formula & symmetry & system & theory & remark & result & lab value \\
\hline
Ag1 Pd1 Sr2 & P2$_1$/m & Vac$_\text{Ag}$[0], supercell size: 32 atoms & HSE03 & - & DOS near E$_F$ (about ±0.4 eV) 0.439 states/eV per atom & - \\
In1 Pd3 & Pm$\bar{3}$m & Be$_\text{Pd}$, 1 out of 24 & DFT-r2SCAN & - & DOS near E$_F$ (about ±0.4 eV) 0.528 states/eV per atom & - \\
MnCoPd2Ni8 & P-1 & - & BEEF-vdW & - & DOS near E$_F$ (about ±0.4 eV) 1.262 states/eV per atom; spin polarization near E$_F$ -55.81 %; maximum local spin moment 3.385 μ_B & - \\
MgRuAs & P4/nmm & - & DFT-PBEsol & - & DOS near E$_F$ (about ±0.4 eV) 0.490 states/eV per atom & - \\
Mo1 N4 Ta2 W1 & P3m1 & P$_\text{N}$ (next to 6 Ta), 1 out of 16 & DFT-PBEsol & - & DOS near E$_F$ (about ±0.4 eV) 0.308 states/eV per atom & - \\
Mn1 Ni14 V1 & P4/mmm & B$_\text{i}$[0], supercell size: 32 atoms & r2SCAN+rVV10 & doubtful & DOS near E$_F$ (about ±0.4 eV) 0.976 states/eV per atom; spin polarization near E$_F$ -50.35 %; total spin magnetic moment of the cell 18.43 μ_B; maximum local spin moment 3.556 μ_B & - \\
Mo1 Pt1 & Pmma & - & DFT-PBEsol & - & DOS near E$_F$ (about ±0.4 eV) 0.682 states/eV per atom & - \\
Al3 Ca2 Pt1 & R$\bar{3}$m & - & DFT (LDA) & - & DOS near E$_F$ (about ±0.4 eV) 0.478 states/eV per atom & - \\
Ge2 La1 Rh1 Zn1 & I$\bar{4}$m2 & C$_\text{i}$[0], supercell size: 25 atoms & DFT-PBEsol & - & DOS near E$_F$ (about ±0.4 eV) 0.424 states/eV per atom & - \\
Al1 C3 Mo2 Nb2 & P6$_3$/mmc & - & optB88-vdW & - & DOS near E$_F$ (about ±0.4 eV) 0.494 states/eV per atom & - \\
A15 Zr3Au & Pm-3n & neutral Au vacancy, 32-atom cell & rev-vdW-DF2 & - & DOS near E$_F$ (about ±0.4 eV) 1.094 states/eV per atom & - \\
Ag1 In1 Zr6 & Pm$\bar{3}$ & Ga$_\text{In}$, 1 out of 4 & DFT (LDA) & - & DOS near E$_F$ (about ±0.4 eV) 1.007 states/eV per atom & - \\
Ca2Ir3ZnGa4 & P-4m2 & Hg substituting for Ga (site 2 of 3), 1 in 16 & vdW-DF & - & DOS near E$_F$ (about ±0.4 eV) 0.455 states/eV per atom & - \\
O6 V2 W1 & P4$_2$/mnm & Ta$_\text{V}$, 1 out of 8 & r2SCAN+rVV10 & - & DOS near E$_F$ (about ±0.4 eV) 0.291 states/eV per atom; spin polarization near E$_F$ 94.67 %; total spin magnetic moment of the cell 16 μ_B; maximum local spin moment 1.724 μ_B & - \\
B2 W3 & P4/mbm & Vac$_\text{W}$[0] (6-fold site), supercell size: 30 atoms & MS0 & - & DOS near E$_F$ (about ±0.4 eV) 0.406 states/eV per atom & - \\
Mg2Sc2Ir4B & I4/mmm & - & r2SCAN+SOC & - & DOS near E$_F$ (about ±0.4 eV) 0.260 states/eV per atom & - \\
As1 Te3 Y4 & Cmmm & - & r2SCAN+SOC & - & DOS near E$_F$ (about ±0.4 eV) 0.434 states/eV per atom & - \\
D03-ordered triiron aluminide & - & - & DFT-r2SCAN & - & DOS near E$_F$ (about ±0.4 eV) 0.758 states/eV per atom; spin polarization near E$_F$ -55.73 %; maximum local spin moment 2.666 μ_B & ordered moment = 2.14 μB (ordered bcc, for Fe, Fe site with eight Fe neighbours) \\
As1 B3 N2 & P3m1 & Te$_\text{As}$ (site 2 of 2), 1 out of 8 & GAM & doubtful & DOS near E$_F$ (about ±0.4 eV) 0.166 states/eV per atom & - \\
Mg3 Pt12 W1 & P4/mmm & Vac$_\text{Pt}$[0] (site 5 of 5), supercell size: 32 atoms & DFT-r2SCAN & - & DOS near E$_F$ (about ±0.4 eV) 0.644 states/eV per atom & - \\
Cu3 Ti1 Zn4 & P4/mmm & Mn$_\text{Cu}$ (site 2 of 3), 1 out of 12 & DFT-PBEsol & - & DOS near E$_F$ (about ±0.4 eV) 0.450 states/eV per atom & - \\
YNiIn2 & Cmcm & - & DFT-PBEsol & - & DOS near E$_F$ (about ±0.4 eV) 0.483 states/eV per atom; polycrystalline shear modulus in the Voigt-Reuss-Hill approximation 45.24 GPa; Young's modulus (Voigt–Reuss–Hill average) 116.6 GPa; polycrystalline Poisson's ratio ν (Hill average) 0.288; v$_L$ (polycrystal) 4.412 km s⁻¹; transverse wave speed c$_T$ in a polycrystalline solid 2.406 km s⁻¹ & - \\
Fe3Ge & Pm-3m & - & HSE03 & - & DOS near E$_F$ (about ±0.4 eV) 0.416 states/eV per atom; spin polarization near E$_F$ -34.20 %; maximum local spin moment 3.005 μ_B & ordered moment = 2.2 μB (for Fe, by magnetisation measurements) \\
Ge2 Ta1 Ti2 Zr1 & P4mm & - & DFT-HSE06 & - & DOS near E$_F$ (about ±0.4 eV) 0.538 states/eV per atom & - \\
C1 Mg1 Sc1 Zr2 & P4/mmm & Mn$_\text{Mg}$, 1 out of 8 & DFT-r2SCAN & - & DOS near E$_F$ (about ±0.4 eV) 0.599 states/eV per atom; spin polarization near E$_F$ -2.91 %; total spin magnetic moment of the cell 3.707 μ_B; maximum local spin moment 4.437 μ_B & - \\
Ag1 Au4 Pt1 & Cmmm & Vac$_\text{Ag}$[0], supercell size: 36 atoms & DFT-r2SCAN & - & DOS near E$_F$ (about ±0.4 eV) 0.300 states/eV per atom & - \\
Al1 Pt7 & Fm$\bar{3}$m & Hg$_\text{Al}$, 1 out of 4 & r2SCAN+SOC & - & DOS near E$_F$ (about ±0.4 eV) 0.913 states/eV per atom & - \\
Zr2ZnSi & Amm2 & neutral Si vacancy, 28-atom cell & HISS & - & DOS near E$_F$ (about ±0.4 eV) 0.525 states/eV per atom & - \\
Co2 In4 Sc3 & P$\bar{6}$ & Co$_\text{Sc}$[0], supercell size: 27 atoms & HISS & - & DOS near E$_F$ (about ±0.4 eV) 0.281 states/eV per atom; spin polarization near E$_F$ 0.92 %; total spin magnetic moment of the cell 7.974 μ_B; maximum local spin moment 1.970 μ_B & - \\
Fe13 Ge3 & Pm$\bar{3}$m & Os$_\text{Fe}$ (site 2 of 4), 1 out of 26 & DFT-r2SCAN & - & DOS near E$_F$ (about ±0.4 eV) 0.688 states/eV per atom; spin polarization near E$_F$ -37.49 %; total spin magnetic moment of the cell 64.14 μ_B; maximum local spin moment 2.871 μ_B & - \\
Co12 Nb1 Ta3 & P$\bar{6}$m2 & Vac$_\text{Ta}$[0] (site 2 of 2), supercell size: 48 atoms & MS-PBEl & - & DOS near E$_F$ (about ±0.4 eV) 0.750 states/eV per atom; spin polarization near E$_F$ -40.15 %; total spin magnetic moment of the cell 27.29 μ_B; maximum local spin moment 1.245 μ_B & - \\
GdCoC & P42/mmc & - & DFT-HSE06 & - & DOS near E$_F$ (about ±0.4 eV) 0.226 states/eV per atom; spin polarization near E$_F$ 11.38 %; maximum local spin moment 6.954 μ_B & - \\